Simulation summary

compound  space group  case  experimental value  theory  remark  result
TaPbSe2  P-6m2, hexagonal  at p = 3 GPa  TaPbSe2 (P-6m2) at ambient pressure: band gap 0 eV (a metal, no gap)  DFT-r2SCAN  -  calculated band gap 0.00 eV
molybdenum dioxide  Fd-3m, cubic  -  -  CHGNet 0.3.0 (machine-learned potential)  -  elastic constant C11 27.93 GPa; elastic constant C12 79.04 GPa; elastic constant C44 23.89 GPa
lithium tantalate  R-3c, rhombohedral  -  LiTaO3 (R3c): band gap 4.53 eV (powder, diffuse reflectance)  DFT-PBE  -  calculated band gap 3.21 eV
In2GaAlAs4  P-4m2  on the lattice of In2GaAlSb4  -  SevenNet-l3i5 (machine-learned potential)  -  lowest optical phonon at the zone centre (negative if imaginary) 47.41 cm⁻¹
1T-hafnium diselenide  P-3m1, trigonal  +0.75% biaxial strain parallel to (0001)  -  SevenNet-0+D3(BJ) (machine-learned potential)  -  energy relative to the unstrained cell 1.020 meV/atom; mean in-plane stress, positive in tension 0.896 GPa
Ta2W3MoN6  P3m1, trigonal  (11-20) biaxial strain, ε∥ = +3%, ε⊥ = 0  -  DFT-PBE  -  mean distance to the nearest neighbour 2.041 Å; shortest distance from W to its first shell of neighbours 2.013 Å; longest distance from W to its first shell of neighbours 2.150 Å
tetragonal silver(I) iodide  -  +1.5% biaxial strain parallel to (001)  unstrained AgI (cubic): band gap 2.8 eV  PBE+D3(BJ)  -  calculated band gap 1.24 eV
HfTi5N6  P2/m, monoclinic  -  -  GFN1-xTB (tight binding)  -  volume 9.3 Å³/atom
Pb3Hf3N8  Imm2, orthorhombic  -  -  DFT (LDA)  doubtful: it includes the strain energy of another functional's geometry  formation energy -0.55 eV/atom
MgCuNF  P3m1, trigonal  -  -  DFT-r2SCAN  -  density of states within about 0.2 eV of the Fermi level 1.110 states/eV per atom; mean Fermi velocity 1.261 10⁵ m/s
Y2InN3  C2/m, monoclinic  -  -  MACE-MPA-0+D3(BJ) (machine-learned potential)  -  bulk modulus 160 GPa
Ga2SbCl  P-6m2  at 1 GPa  -  rev-vdW-DF2  -  lattice constant a 3.589 Å; lattice constant c 19.12 Å; density 4.621 g/cm³; mean distance to the nearest neighbour 2.610 Å; shortest distance from Cl to its first shell of neighbours 2.636 Å; longest distance from Cl to its first shell of neighbours 2.636 Å
Sn2Ge3Se2Te3  Cm, monoclinic  -  -  DFT-PBEsol  -  volume 26.6 Å³/atom
CoCuIn  P3m1, trigonal  -  -  SevenNet-l3i5 (machine-learned potential)  -  formation energy 0.14 eV/atom
Al2S3  Cc  -4.5% biaxial strain in the (001) plane, other dimensions held  -  DFT-PBEsol  -  electron effective mass 0.44 m_e
cubic perovskite YAlO3  Pm-3m  -  -  LAK  -  electron effective mass 0.48 m_e
HfZrGe2O8  I-4m2  -  -  SevenNet-0+D3(BJ) (machine-learned potential)  -  shear modulus (Hill average) 80.93 GPa; Young's modulus (Hill average) 213.8 GPa; elastic constant C11 354.4 GPa; elastic constant C12 85.80 GPa; elastic constant C13 129.2 GPa; elastic constant C33 408.1 GPa
KYTi2O6  Amm2  -  -  DFT-HSE06  -  calculated band gap 3.75 eV
Mg3SeTe2  I-4m2  -  -  MACE-MPA-0 (machine-learned potential)  without LO-TO splitting  highest zone-center phonon 273 cm-1
In2GaAlO6  Cm, monoclinic  -  -  DFT-PBE  -  electron effective mass 0.22 m_e
CuAgCl2  P4/mmm, tetragonal  -  -  DFT-PBE  -  bulk modulus 48 GPa
WMoO6  P2_1, monoclinic  -  -  DFT-PBEsol  -  lattice constant a 3.900 Å; lattice constant b 7.602 Å; lattice constant c 7.427 Å; density 5.667 g/cm³; β of the conventional cell 90.02 °
NiNbS4  P-6m2  +2.4% biaxial strain in the (0001) plane  -  r2SCAN+rVV10  -  density of states within about 0.2 eV of the Fermi level 0.526 states/eV per atom; energy relative to the unstrained cell 14.23 meV/atom; mean in-plane stress, positive in tension 5.109 GPa
AgMgHBr2  Pmmm, orthorhombic  -  -  DFT-PBE  -  calculated band gap 2.07 eV
CdPbSe2  R-3m, rhombohedral  -  -  MACE-MPA-0 (machine-learned potential)  -  shear modulus (Hill average) 19.51 GPa; Young's modulus (Hill average) 51.71 GPa; elastic constant C11 74.41 GPa; elastic constant C12 38.59 GPa; elastic constant C13 36.46 GPa; elastic constant C33 72.59 GPa
SrCd3F8  Pm-3m  at 6 GPa  -  DFT-PBEsol  -  lattice constant a 5.393 Å; density 6.107 g/cm³; mean distance to the nearest neighbour 2.322 Å; shortest distance from F to its first shell of neighbours 2.315 Å; longest distance from F to its first shell of neighbours 2.769 Å; change in volume -5.186 %
La4CuAlO8  C2/m, monoclinic  -  -  WC  -  calculated smallest direct gap 0.240 eV
barium triselenide  P-42_1m, tetragonal  +2.25% biaxial strain parallel to (001)  -  DFT-r2SCAN  without LO-TO splitting  highest zone-center phonon 248 cm-1
SnBi  I-4m2, tetragonal  -  -  PET-OMat-S (machine-learned potential)  -  energy relative to the Cmce structure -23.79 meV/atom
VAg3  Pm-3m, cubic  -  -  DFT-PBE  -  volume 17.6 Å³/atom
ZrGeSi2O8  P2/m, monoclinic  -  -  DFT-PBE  -  formation energy -2.44 eV/atom
cubic lithium bismuthide  -  uniaxially strained by -2.25% along [111]  unstrained Li3Bi (Fm-3m): band gap 0.7 eV (thermal gap)  GW (G₀W₀@PBE)  -  calculated band gap 0.90 eV